Computed values

| Crystal | Space group | System | Theory | Result | experiment |
|---|---|---|---|---|---|
| TiVN2 | R-3m | -1.2% uniaxial strain along [11-20] | WC | mean density of states in a window of roughly ±0.2 eV centred on EF 0.537 states/eV per atom; average electron speed at the Fermi level 4.791 10⁵ m/s | - |
| monoclinic Ge₃Si₄C₃ | Cm, #8 | +1.5% biaxial strain in the (100) plane | PBEsol | mean density of states in a window of roughly ±0.2 eV centred on EF 0.107 states/eV per atom; strain energy 2.674 meV atom⁻¹; average in-plane stress (σxx + σyy)/2 (tensile > 0) 2.348 GPa | - |
| monoclinic Mo₂V | P2₁/m, #11 | - | r2SCAN | mean density of states in a window of roughly ±0.2 eV centred on EF 0.598 states/eV per atom; total-energy difference E − E_I4/mmm 37.85 meV atom⁻¹ | - |
| orthorhombic Y₃Ge₇ | Cmmm, #65 | - | r2SCAN | mean density of states in a window of roughly ±0.2 eV centred on EF 0.362 states/eV per atom | - |
| BiHf5N4 | C2/m | on the lattice of ScHf5N4 | r2SCAN | mean density of states in a window of roughly ±0.2 eV centred on EF 0.496 states/eV per atom | - |
| SnGePb6 | Pmm2 | at 1.5 GPa | OFR2 | mean density of states in a window of roughly ±0.2 eV centred on EF 0.254 states/eV per atom | - |
| rhombohedral Co₃Si₂ | R3̄m, #166 | - | PBEsol | mean density of states in a window of roughly ±0.2 eV centred on EF 0.978 states/eV per atom; spin polarization around the Fermi energy -31.67 %; maximum atom-resolved spin moment 0.223 μ_B | - |
| tetragonal Pd₂Ti | I4/mmm, #139 | at 15 GPa | LDA | mean density of states in a window of roughly ±0.2 eV centred on EF 0.659 states/eV per atom; average electron speed at the Fermi level 3.431 10⁵ m/s | - |
| tetragonal CdCoRuV | P4mm, #99 | - | AM05 | mean density of states in a window of roughly ±0.2 eV centred on EF 0.534 states/eV per atom | - |
| orthorhombic Ga₄CoIrSc₂ | Amm2, #38 | +2% biaxial strain in the (001) plane, other dimensions held | BLYP | mean density of states in a window of roughly ±0.2 eV centred on EF 0.698 states/eV per atom | - |
| CaInSi | P63/mmc | at 2 GPa | PBEsol | mean density of states in a window of roughly ±0.2 eV centred on EF 0.379 states/eV per atom | - |
| RhMgIn3 | Pm-3m | - | PBEsol | mean density of states in a window of roughly ±0.2 eV centred on EF 0.475 states/eV per atom; Hill-averaged shear modulus GH 15.48 GPa; polycrystalline Young's modulus (Hill) 42.69 GPa; C11 151.2 GPa; C12 12.71 GPa; C44 1.45 GPa | - |
| L10 PtCo | P4/mmm, #123 | +3% biaxial strain in the (001) plane | LDA | mean density of states in a window of roughly ±0.2 eV centred on EF 1.272 states/eV per atom; average electron speed at the Fermi level 3.621 10⁵ m/s; spin polarization around the Fermi energy -57.82 %; maximum atom-resolved spin moment 1.775 μ_B; magnetocrystalline anisotropy per atom (positive favours an easy axis over an easy plane) 0.546 meV atom⁻¹; magnetocrystalline anisotropy energy density (positive for an easy axis) 6.785 MJ/m³ | PtCo (P4/mmm): ordered moment = 1.7 μB (for Co, on a powder); unstrained PtCo (P4/mmm): magnetic anisotropy constant = 4.9 MJ/m³ |
| Ti5Nb | P6/mmm | - | r2SCAN+rVV10 | mean density of states in a window of roughly ±0.2 eV centred on EF 1.056 states/eV per atom | - |
| V2Au3Zn | P4/mmm | on the lattice of V2Pt3Zn | PBEsol | mean density of states in a window of roughly ±0.2 eV centred on EF 0.923 states/eV per atom | - |
| tetragonal In₅Cu | P4/mmm, #123 | -3% biaxial strain in the (100) plane | HSE06 | mean density of states in a window of roughly ±0.2 eV centred on EF 0.380 states/eV per atom; strain energy 11.71 meV atom⁻¹; average in-plane stress (σxx + σyy)/2 (tensile > 0) -1.935 GPa | - |
| orthorhombic NiLaO₃ | Imma, #74 | -3% biaxial strain in the (001) plane | SOGGA | mean density of states in a window of roughly ±0.2 eV centred on EF 0.305 states/eV per atom; strain energy 19.08 meV atom⁻¹; average in-plane stress (σxx + σyy)/2 (tensile > 0) -9.710 GPa | - |
| orthorhombic Al₂CuNi | Imm2, #44 | +3% biaxial strain in the (001) plane, other dimensions held | MS-B86bl | mean density of states in a window of roughly ±0.2 eV centred on EF 0.397 states/eV per atom; average electron speed at the Fermi level 6.548 10⁵ m/s | - |
| BeSnPBi | Cc | - | SCAN | mean density of states in a window of roughly ±0.2 eV centred on EF 0.021 states/eV per atom | - |
| monoclinic Ru₆Mo | C2/m, #12 | -2.4% biaxial strain in the (001) plane | PBEsol | mean density of states in a window of roughly ±0.2 eV centred on EF 1.001 states/eV per atom; strain energy 30.22 meV atom⁻¹; average in-plane stress (σxx + σyy)/2 (tensile > 0) -15.09 GPa | - |
| orthorhombic Zn₄Sr₂Ba | Immm, #71 | - | LDA | mean density of states in a window of roughly ±0.2 eV centred on EF 0.756 states/eV per atom | - |
| MnCo4In3 | R-3m | - | r2SCAN | mean density of states in a window of roughly ±0.2 eV centred on EF 0.884 states/eV per atom; spin polarization around the Fermi energy -48.90 %; maximum atom-resolved spin moment 3.652 μ_B | - |
| monoclinic Fe₂YLaCGe₂ | Cm, #8 | +1% uniaxial strain along [100] | r2SCAN | mean density of states in a window of roughly ±0.2 eV centred on EF 0.506 states/eV per atom; strain energy 1.078 meV atom⁻¹; σ_uniaxial (tensile > 0) 2.094 GPa | - |
| Bi2Te3-type indium(III) telluride | R3̄m, #166 | +0.75% uniaxial strain along [11-20] | r2SCAN+D3(BJ) | mean density of states in a window of roughly ±0.2 eV centred on EF 0.223 states/eV per atom; strain energy 0.317 meV atom⁻¹; σ_uniaxial (tensile > 0) 0.446 GPa | - |